Simulation summary

* Ti3NbMn3 (P-6m2): r²SCAN volume 15.2 A^3/atom
* BiIn3S6 (P21/m): HSE06 volume 27.7 A^3/atom
* Ti2Sn (P63/mmc): r2SCAN+rVV10 volume 18.0 A^3/atom; vs experiment: volume 17.81 Å³/atom (diffraction)
* double perovskite Sr2NdBiO6: HSE06 volume 15.5 A^3/atom; vs experiment: volume 15.40 Å³/atom (diffraction)
* Ti6C2N (P42/mnm): r²SCAN volume 12.8 A^3/atom
* In4SnSe4 (Pa-3): r2SCAN+rVV10 volume 28.9 A^3/atom
* orthorhombic antiperovskite Sr3SiO: PBE0 volume 25.6 A^3/atom; vs experiment: volume 25.54 Å³/atom (diffraction)
* Y4Ni3Zn (Pmm2): r²SCAN volume 20.8 A^3/atom
* HfTi2N3 (P-3m1): r²SCAN volume 10.2 A^3/atom
* HfMoSi (Pnma): vdW-DF-cx volume 16.3 A^3/atom
* RbNaCoO3 (C2/c): r2SCAN+U volume 14.1 A^3/atom
* Tl2Cu2SnTe4 (Ibam): r²SCAN volume 30.7 A^3/atom